According to PBEsol+SOC, Li3NbTe3S (R3m) has a calculated minimum vertical band gap of 1.876 eV.
At the r²SCAN level, Pb5S4Se (C2/m) (+1.5% biaxial strain in the (001) plane) shows an a-axis length of 14.31 Å, a b of 4.317 Å, a c of 10.31 Å, a crystallographic density Dx of 7.445 g/cm3, a mean distance to the closest neighbouring atom of 2.993 Å and a shortest S–neighbor distance in the first coordination shell of 2.976 Å.
According to SCAN, Zn8S5Se3 (P3m1) (remark: doubtful: it includes the strain energy of another functional's geometry) has an E_f of -0.89 eV atom⁻¹.
At the GGA-PBEsol level, RuIr (P-6m2) (remark: without LO-TO splitting) shows a maximum zone-center phonon frequency (no LO-TO splitting) of 229 1/cm.
According to PET-OMAD-S (machine-learned potential), rock-salt lithium chloride (under biaxial strain of +1.6% in the (110) plane) has a cell volume per atom of 16.6 A^3/atom. Experimentally, unstrained LiCl (Fm-3m) has a volume of 17.00 Å³/atom (diffraction).
According to r²SCAN, W2Mo5N7 (P-6m2) has a calculated bandgap of 0.00 eV.
At the PET-OMAD-S (machine-learned potential) level, Hf2CSi (R-3m) (sheared by +2.25% between the [11-20] and [0001] axes) shows an energy difference ΔE with respect to the unstrained lattice of 1.968 meV atom⁻¹ and a shearing stress (τ) of 1.851 GPa.
According to DFT-LDA, B2NP (P-6m2) has a B0 of 98 GPa.
At the DFT-LDA level, La2CoAlO6 (P4/mmm) (remark: doubtful) shows a near-Fermi-level density of states (DOS, window half-width ≈ 0.2 eV) of 0.294 states/eV per atom.
At the HSE06@PBE level, KAs4O6Br (P6/mmm) (on the lattice of KAs4O6Cl) shows a calculated minimum vertical band gap of 4.292 eV.
According to GGA-PBE, hexagonal gadolinia (-2% uniaxial strain parallel to [11-20]) has a magnetic moment of 2.80 μ_B/atom.
According to GGA-PBEsol, TaTi2Si6 (C222) has a near-Fermi-level density of states (DOS, window half-width ≈ 0.2 eV) of 0.299 states/eV per atom.